| Crystal | Space group | System | Functional | Remark | Volume [Å³ per atom] | measured |
|---|---|---|---|---|---|---|
| HfTiMnAu | P4mm | - | AM05 | - | 15.8 | - |
| ordered Sc0.25Ga0.25Al0.5N | Cm | -1% uniaxial strain along [001] | r2SCAN meta-GGA | - | 11.6 | - |
| PtFe2Ni | R-3m | - | HSE03 | - | 13.3 | - |
| Si3Sn | I4/mmm | - | optB88-vdW | - | 19.8 | - |
| ordered NaIn0.5Ga0.5Se2 | I-4 | - | PET-MAD-S 1.6 (machine-learned potential) | - | 28.4 | - |
| Na3LiSr2O4 | Cm | - | DFT (PBEsol) | - | 14.5 | - |
| ThLaN2I | P2_1/m | at 2 GPa | r²SCAN+SOC | - | 25.1 | - |
| ordered Mg0.5Hg0.5S | Pmc2_1 | - | DFT (PBEsol) | - | 23.9 | - |
| SnAuAs | C2 | - | HSE06 hybrid DFT | - | 25.3 | - |
| InAl2P3 | I-4m2 | +1% biaxial strain in the (001) plane | DFT (PBEsol) | - | 22.2 | - |
| Rb2AsI5 | I4mm | - | DFT (PBEsol) | - | 44.4 | - |
| gamma-MgH2 | Pbcn | started as Pca21 | PET-OMAD-S (machine-learned potential) | - | 9.8 | MgH2 (P42/mnm): volume 10.27 Å³/atom (diffraction) |
| CoSrO2 | P3_121 | - | MACE-MPA-0 (machine-learned potential) | - | 15.5 | - |
| Li2InAlSeS3 | P1 | - | MACE-MPA-0 (machine-learned potential) | - | 22.6 | - |
| Mg4Mn4Si3Ge | I4mm | - | DFT-LDA | not the ground state | 14.8 | - |
| Al2AgNaS4 | I-4 | - | r2SCAN meta-GGA | - | 21.9 | - |
| HfSeH2 | R3m | - | optB88-vdW | - | 12.1 | - |
| AgCu7 | Fm-3m | - | PET-OMat-S (machine-learned potential) | - | 12.6 | - |
| ZnNiRhLa | R3m | - | TM | - | 18.5 | - |
| PbAu2Ti3 | P4/mmm | - | MACE-MPA-0 (machine-learned potential) | - | 18.6 | - |
| Ga2BN2P | Imm2 | - | PET-OMat-S (machine-learned potential) | - | 11.9 | - |
| GaSrBaGe | Amm2 | - | MS-B86bl | - | 33.3 | - |
| MgPb3Se4 | R-3m | - | GFN1-xTB (tight binding) | - | 24.5 | - |
| ordered MgS0.5Te0.5 | R-3m | - | MACE-MPA-0 (machine-learned potential) | - | 22.1 | - |